With derived from a search for surface states (r2SCAN), we obtain for Cd3BeS4 (#121) (remark: may differ on a face or cut of like energy) a share of the crystal's semilocal gap that the face keeps of 100 %.

Calculations on KLiMgTe2 (#10) with HSE06 yield a calculated least direct gap of 3.07 eV and a calculated band gap with spin-orbit coupling of 2.82 eV.

Calculations on CaPbTe2 (#141) with HSE06 yield a calculated band gap of 1.90 eV.

Calculations on wolframite InTaO4 (P2/c) with HSE06 with spin-orbit coupling where it matters, at 300 K yield a density-of-states mass of the electrons in HSE06 of 1.88 mₑ.

With r2SCAN, we obtain for huttonite (ThSiO4) an energy of a vacancy of O in a face of 5.82 eV.

With a fit to the RPA's screening (on r2SCAN's bands), we obtain for InAlSe3 (P61) an inverse range of the screening of 1.17 Å⁻¹.

Calculations on Pd2Ag2Al(107) surface (#139) with PBEsol yield a work function of 4.68 eV.

With r2SCAN+rVV10, we obtain for Ba3Pt2O7 (Cc) (remark: the magnetic order is undecided) a largest atomic moment of 0.32 μB, a magnetisation of 0.06 T and a lead of parallel spins over the best other order of 2 meV per magnetic atom.

Calculations on MgSnN2 (R-3m) with r2SCAN+rVV10 yield a shear modulus of 134 GPa and a Young's modulus of 323 GPa.

With r2SCAN+rVV10, we obtain for Ba2IrO5 (#62) a calculated band gap of 0.81 eV.

With QSGW, we obtain for spinel ZnGa2O4 (#227) a calculated band gap of 6.33 eV.

Calculations on Mn2Pd4AlSn (#123) with r2SCAN (remark: the magnetic order is undecided) yield a net magnetic moment of 0.00 μB per atom.

With HSE06, we obtain for RuSi4P4 (#1) a calculated least direct gap of 2.42 eV and a calculated band gap with spin-orbit coupling of 2.21 eV. Experiment gives it an optical gap of 1.9 eV (at an unstated temperature, by diffuse reflectance).

With HSE06, we obtain for Ag2BeSnSeS3 (#8) a calculated band gap of 1.22 eV.

Calculations on LaRh2Zn4 (#139) with r2SCAN yield a density of 8.82 g/cm³, an energy above competing phases of 155 meV/atom, a cohesive energy of 3.38 eV/atom and a states at Fermi level of 0.44 per eV per atom.

With HSE06, we obtain for alpha-Ga4GeO8 a calculated least direct gap of 4.21 eV.

Calculations on Ti3Mo2Tc3 (#71) with RPBE (remark: +1.94 eV and +2.18 eV on other faces) yield an adsorption energy of H less that of S by RPBE of 1.90 eV.

Calculations on HfTiAs (Pnma) with r2SCAN yield a volume of 17.3 Å³ per atom.

Calculations on PrMg2Ni9 (#166) with r2SCAN yield a bulk modulus of 143 GPa.

With r2SCAN, we obtain for LiCaSi2 (#62) a density of 2.13 g/cm³, an energy above competing phases of -14 meV/atom, a cohesive energy of 3.70 eV/atom and a states at Fermi level of 0.35 per eV per atom.

Calculations on Sc3Si5 (P-62m) with r2SCAN+rVV10 yield a formation energy of -0.65 eV per atom. As measured, Sc3Si5 (AlB2 type, P6/mmm) has a formation enthalpy of -569 kJ/mol, or -0.737 eV/atom (298 K).

With r2SCAN+rVV10, we obtain for TiRh3Zn2 (#164) a shear modulus of 88 GPa and a Young's modulus of 231 GPa.

With an independent-particle absorption spectrum (r2SCAN, shifted to HSE06's gap), we obtain for antiperovskite Ca3SbN (gap: HSE06, wavelength: 589, thickness: 500) a calculated height of the onset of absorption above the band gap of 0.02 eV, a refractive index at 589 nm of 3.13 and a birefringence at 589 nm of 0.000.

Calculations on Hg2Cd2ZnTe5(30-2) surface (#5) with r2SCAN yield a surface energy of 0.23 J/m².

With HSE06, we obtain for K3Ta(O2)4 (#121) a formation energy of -1.44 eV per atom.

Calculations on La12Y11AlO24(O2)12(100) surface (#8) with r2SCAN yield a surface energy of 0.94 J/m².

Calculations on Nb36PtGa17C18 (#187) with r2SCAN yield a volume of 14.5 Å³ per atom.

With r2SCAN, we obtain for SrMg8Hg3Zn4S16(116) surface (#119) a surface energy of 0.65 J/m².

With r2SCAN+rVV10, we obtain for SrZr4Se8 (#166) a density of 5.00 g/cm³, an energy above competing phases of 8 meV/atom, a cohesive energy of 5.35 eV/atom and a states at Fermi level of 0.36 per eV per atom.

With r2SCAN, we obtain for monoclinic Gd2O3 a net magnetic moment of 0.00 μB per atom.

With r2SCAN, we obtain for trirutile-type MgTa2O6 a volume of 11.4 Å³ per atom. In the lab, MgTa2O6 (P42/mnm) shows a volume of 11.38 Å³/atom (diffraction).

With r2SCAN, we obtain for ScMo2O6(010) surface (#14) a work function of 5.48 eV.